{"formula": "triclinic AgCuN₂C₂O₂", "sg": "P1̄", "xc": "HSE06+BSE", "remark": "doubtful: the result may have an error that comes from the set-up or the analysis", "binding energy Eb of the lowest-energy direct exciton [eV]": 0.479}
{"formula": "CuCoAl", "sg": "P-62m", "xc": "DFT (PBEsol)", "average DOS within approximately ±0.2 eV of the Fermi level [states/eV per atom]": 0.677, "electron spin polarization in an energy window around EF [%]": -34.73, "largest atomic spin magnetic moment [Bohr magnetons]": 0.902}
{"formula": "rhombohedral PbInTlCaCl₆", "sg": "R3", "case": "same cell size and shape as CaTlInPbBr₆", "xc": "hybrid DFT (HSE06)", "nearest-neighbor distance averaged over all atoms [angstrom]": 2.874, "average distance from the Cl site to its 4 nearest neighbors [angstrom]": 3.165}
{"formula": "UVC2", "sg": "Pnma", "case": "+2.25% uniaxial strain along [001]", "xc": "DFT (r2SCAN)", "a [angstrom]": 5.525, "length of lattice vector b [angstrom]": 3.165, "c lattice constant [angstrom]": 10.98, "ρ [g/cm3]": 10.83, "nearest-neighbor distance averaged over all atoms [angstrom]": 2.155, "shortest C nearest-neighbour distance [angstrom]": 2.059, "measured": "UVC2 (Pnma): a = 5.523, b = 3.25, c = 10.714 Å (on the paper's own axes)"}
{"formula": "monoclinic Nb₃TaAs₂P₂", "sg": "C2", "xc": "DFT (r2SCAN)", "average DOS within approximately ±0.2 eV of the Fermi level [states/eV per atom]": 0.137}
{"formula": "tetragonal Sn₂Nb", "sg": "I4/mcm", "xc": "TM", "average DOS within approximately ±0.2 eV of the Fermi level [states/eV per atom]": 0.623}
{"formula": "tetragonal Ga₅NiTaTi", "sg": "P4/mmm", "xc": "DFT (PBEsol)", "average DOS within approximately ±0.2 eV of the Fermi level [states/eV per atom]": 0.724, "electron spin polarization in an energy window around EF [%]": -2.86, "polycrystalline shear modulus in the Voigt-Reuss-Hill approximation [GPa]": 67.42, "Young's modulus (Voigt–Reuss–Hill average) [GPa]": 173.7, "elastic constant C11 [GPa]": 215.9, "elastic constant C12 [GPa]": 131.4}
{"formula": "rhombohedral TlGaF₆", "sg": "R3̄", "xc": "TM", "remark": "doubtful", "harmonic average of the effective mass of holes over crystal directions [m_0]": 2.786}
{"formula": "trigonal Sn₂TiO₆", "sg": "P3̄1c", "xc": "DFT (PBEsol)", "computed E_gap [eV]": 2.29}
{"formula": "monoclinic PdV₅", "sg": "C2/m", "case": "(001) plane strained biaxially by -2.25%", "xc": "WC", "average DOS within approximately ±0.2 eV of the Fermi level [states/eV per atom]": 0.897}
{"formula": "tetragonal CoCs₂F₅", "sg": "P4/mmm", "xc": "DFT-LDA", "remark": "doubtful: it includes the strain energy of another functional's geometry", "formation enthalpy [eV/atom]": -2.63}
{"formula": "rhombohedral SrLi₂Na₂P₂", "sg": "R3̄m", "xc": "MACE-MPA-0 (machine-learned potential)", "bulk modulus [GPa]": 42}
{"formula": "rhombohedral Ti₂SnSrO₆", "sg": "R3", "xc": "DD-r2SCANH", "computed smallest valence-to-conduction band gap at the same k-point [eV]": 3.755}
{"formula": "trigonal PbZnSeTe", "sg": "P3m1", "case": "same cell size and shape as ZnHgSeTe", "xc": "DFT (r2SCAN)", "computed E_gap [eV]": 0.43}
{"formula": "monoclinic V₃BaO₈", "sg": "P2₁/m", "xc": "DFT (PBEsol)", "largest atomic spin magnetic moment [Bohr magnetons]": 0.515}
{"formula": "monoclinic Sn₂TiIn₃O₆", "sg": "C2/m", "xc": "WC", "computed E_gap [eV]": 0.00}
{"formula": "orthorhombic Ca₂Cs₄Cl₄IBr₃", "sg": "Amm2", "case": "uniaxial [010] strain of +0.5%", "xc": "DFT (r2SCAN)", "average volume per atom [Å3/atom]": 38.8}
{"formula": "hexagonal Zn₂PtGe", "sg": "P6₃/mmc", "case": "(0001) plane strained biaxially by +3%", "xc": "DFT (r2SCAN)", "a [angstrom]": 4.424, "c lattice constant [angstrom]": 7.872, "ρ [g/cm3]": 9.918, "nearest-neighbor distance averaged over all atoms [angstrom]": 2.572, "shortest Zn nearest-neighbour distance [angstrom]": 2.590, "largest Zn–ligand distance in the first coordination shell [angstrom]": 2.887}
{"formula": "Ag2HgGeSeTe3", "sg": "Ama2", "xc": "DFT (r2SCAN)", "ρ [g/cm3]": 6.401, "nearest-neighbor distance averaged over all atoms [angstrom]": 2.611, "a [angstrom]": 8.938, "length of lattice vector b [angstrom]": 8.808, "c lattice constant [angstrom]": 12.53}
{"formula": "tetragonal Nb₂GeAs₃", "sg": "P4̄m2", "xc": "DFT (PBEsol)", "lowest optical phonon frequency at Γ (imaginary shown as negative) [cm-1]": 115.4}
{"formula": "trigonal Sn₃Hf₂S₄Se₆", "sg": "P3m1", "case": "+1.5% biaxial strain in (0001), no Poisson relaxation", "xc": "r2SCAN+rVV10", "harmonic average of the effective mass of holes over crystal directions [m_0]": 0.307}
{"formula": "Y2IrCo", "sg": "P4/mmm", "xc": "PET-OMat-S (machine-learned potential)", "polycrystalline shear modulus in the Voigt-Reuss-Hill approximation [GPa]": 45.19, "Young's modulus (Voigt–Reuss–Hill average) [GPa]": 119.0, "elastic constant C11 [GPa]": 167.0, "elastic constant C12 [GPa]": 79.22, "elastic constant C13 [GPa]": 76.35, "elastic constant C33 [GPa]": 175.3}
{"formula": "tetragonal ZrNbGe₂O₈", "sg": "P4̄2m", "xc": "revTPSS", "computed E_gap [eV]": 0.00}
{"formula": "GaAl2Te3", "sg": "C2/m", "xc": "r2SCANh", "computed smallest valence-to-conduction band gap at the same k-point [eV]": 2.289}
{"formula": "orthorhombic In₂Au₃Pd₃", "sg": "Pmmm", "case": "uniaxial [001] strain of -1%", "xc": "TASK", "remark": "doubtful: the k-mesh, or the interpolation on it, may be too coarse", "average DOS within approximately ±0.2 eV of the Fermi level [states/eV per atom]": 0.342}
{"formula": "orthorhombic Co₅RuW₂", "sg": "Amm2", "xc": "DFT (PBEsol)", "formation enthalpy [eV/atom]": -0.10}
{"formula": "trigonal MgSrBaH₆", "sg": "P3m1", "xc": "DFT (PBEsol)", "average volume per atom [Å3/atom]": 12.6}
{"formula": "Mn7CuO8", "sg": "P4/mmm", "xc": "hybrid DFT (HSE06)", "remark": "not the ground state", "average DOS within approximately ±0.4 eV of the Fermi level [states/eV per atom]": 0.139, "electron spin polarization in an energy window around EF [%]": 47.25, "largest atomic spin magnetic moment [Bohr magnetons]": 4.420}
{"formula": "C16H6F4N2O2", "sg": "P21/c", "case": "at 6 GPa", "xc": "HSE06+D3(BJ)", "remark": "doubtful: the cell isn't fully relaxed", "average electron effective mass [m_0]": 3.93}
{"formula": "trigonal W₂SrO₆", "sg": "P3̄1m", "xc": "WC", "remark": "doubtful: it includes the strain energy of another functional's geometry", "formation enthalpy [eV/atom]": -2.29}
{"formula": "tetragonal ZnSnPb₂Se₄", "sg": "P4/mmm", "xc": "DFT (r2SCAN)", "ρ [g/cm3]": 7.080, "nearest-neighbor distance averaged over all atoms [angstrom]": 2.785, "a [angstrom]": 4.257, "c lattice constant [angstrom]": 11.83, "mean first-shell distance at the Se site [angstrom]": 2.937}
{"formula": "trigonal LuHBrI", "sg": "P3̄m1", "xc": "PET-MAD-S 1.6+D3(BJ) (machine-learned potential)", "polycrystalline shear modulus in the Voigt-Reuss-Hill approximation [GPa]": 21.64, "Young's modulus (Voigt–Reuss–Hill average) [GPa]": 53.12, "elastic constant C11 [GPa]": 108.1, "elastic constant C12 [GPa]": 25.08, "elastic constant C13 [GPa]": 5.86, "elastic constant C33 [GPa]": 41.15}